Calculated properties

Y2Pt3PdZn2 (space group P3m1) | PET-OMAD-S (machine-learned potential) | elastic constant C44: 39.91 GPa | Poisson's ratio (Hill average): 0.346 | longitudinal speed of sound in a polycrystal: 3.982 km/s | transverse speed of sound in a polycrystal: 1.934 km/s | elastic Debye temperature: 246.2 K
YCo (space group Cmcm) | r²SCAN | lattice constant a: 4.103 Å | lattice constant b: 10.14 Å | lattice constant c: 3.854 Å | density: 6.125 g/cm³ | mean distance to the nearest neighbour: 2.535 Å | shortest distance from Y to its first shell of neighbours: 2.866 Å [observed: a = 4.106, b = 10.358, c = 3.906 Å (single-crystal and powder diffraction, on the paper's own axes)]
ordered Sr0.5Ca0.5N2 (space group C2, no. 5), 2 GPa | r2SCAN+rVV10 | density of states within about 0.2 eV of the Fermi level: 0.419 states/eV per atom
CrNbN2 (space group Cm, no. 8) | r²SCAN | density of states within about 0.4 eV of the Fermi level: 0.121 states/eV per atom | largest spin moment on one atom: 2.474 μB